crystal	symmetry	functional	lattice parameter along the a axis [Å]	theoretical density [g cm⁻³]	mean NN distance [Å]	average bond length from Br to its 6 closest atoms [Å]	measured
rock-salt potassium bromide	No. 225	PBEsol	6.557	2.804	3.278	3.278	a = 6.6 Å (diffraction), density 2.75 g/cm³ (rocksalt)